In experiments on Cu (Fm-3m), the mean surface energy is 1.78 J/m². When the (0001) surface of 4H-Cu (P63/mmc) (10.3 Å film) is calculated with CHGNet 0.3.0 (machine-learned potential), the specific surface energy is 0.85 J/m². Experimentally, YSb (Fm-3m) has a bulk modulus of 66 GPa (NaCl type). We ran DFT-PBE on rock-salt YSb (Fm-3m) and found that its compression modulus is 60 GPa. We ran PBE+D3(BJ) on a neutral vacant K site in KLaO2 (R-3m, no. 166) (28 atoms/cell) and found that its total spin moment m_s of the cell is 1 μ_B and its maximum spin magnetic moment on a single atom is 0.118 μ_B. We ran DFT-PBEsol on In3AsSb2 (P3m1) and found that its cell volume per atom is 32.5 Å³ per atom. We ran rev-vdW-DF2 on Bi substituting for Hf in WHfS2Se2 (P3m1) (1 in 4) and found that its a-axis lattice constant is 3.420 angstrom, its length of lattice vector c is 12.75 angstrom, its ⟨d⟩ from the doped site to its 6 NNs is 2.792 angstrom and its volume change per atom is 1.988 %. We ran MACE-MPA-0 (machine-learned potential) on Sn3SiO8 (R-3) and found that its ΔH_f is -1.88 eV/atom. We ran DFT (LDA) on Se substituting for S (site 2 of 5) in a sheet of Hf2Zr3S10 (1 in 20) and found that its computed width of the largest electronic gap close to E_F is 1.071 eV and its computed electronic gap between occupied and empty levels is 1.071 eV. When bulk TaP (I41md) is measured, the band gap is 0 eV (metallic, no gap). When a TaP(110) slab (I41md, no. 109) (d_slab = 3.5 Å) is calculated with DFT-PBEsol, the computed electronic band gap is 0.00 eV.